Task: estimate the mBJ result for GeO<sub>2</sub>Zn in Cmc2<sub>1</sub>.
Answer: calculated smallest direct gap 3.198 eV

When Ba5In4S7Te4 (Imm2) is measured, a = 4.376, b = 39.11, c = 7.345 Å (293 K, diffraction, on the paper's own axes).
Q: What does DFT (PBEsol) give for Ba<sub>5</sub>In<sub>4</sub>S<sub>7</sub>Te<sub>4</sub> in Imm2?
A: The lattice constant a is 4.358 Å, the lattice constant b is 38.70 Å, the lattice constant c is 7.293 Å, the density is 5.078 g/cm³, the mean distance to the nearest neighbour is 2.698 Å and the shortest distance from In to its first shell of neighbours is 2.432 Å.

Task: estimate the DFT (PBE) result for the lithium zinc indium antimonide Li<sub>2</sub>Zn<sub>2</sub>InSb in R3m.
Answer: density of states within about 0.2 eV of the Fermi level 0.278 states/eV per atom

Q: What does DFT-LDA give for L12 ScPt3 in Pm-3m?
A: The density of states within about 0.2 eV of the Fermi level is 0.660 states/eV per atom and the mean Fermi velocity is 4.039 10⁵ m/s.

Q: What does DFT (PBE) give for the europium palladium germanide EuPd<sub>2</sub>Ge<sub>2</sub> in P4/nmm (biaxial ε<sub>∥</sub> = -1.5%, (110) plane)?
A: The volume is 19 Å³/atom.

Q: What does PET-MAD-S 1.6 (machine-learned potential) give for BIn<sub>2</sub>Sb<sub>3</sub> in Imm2 (ε = +2.4% along [001], all other strain components zero)?
A: The energy relative to the unstrained cell is 4.467 meV/atom and the uniaxial stress, positive in tension is 2.043 GPa.

Q: What does MACE-MPA-0 (machine-learned potential) give for the magnesium zinc cadmium selenide Mg<sub>3</sub>Zn<sub>2</sub>CdSe<sub>6</sub> in P31m?
A: The lowest optical phonon at the zone centre (negative if imaginary) is 49.50 cm⁻¹.

Task: estimate the PBE+D3(BJ) result for 1T-HfSe<sub>2</sub> (biaxial ε<sub>∥</sub> = +1.6%, (0001) plane).
Answer: volume 25 Å³/atom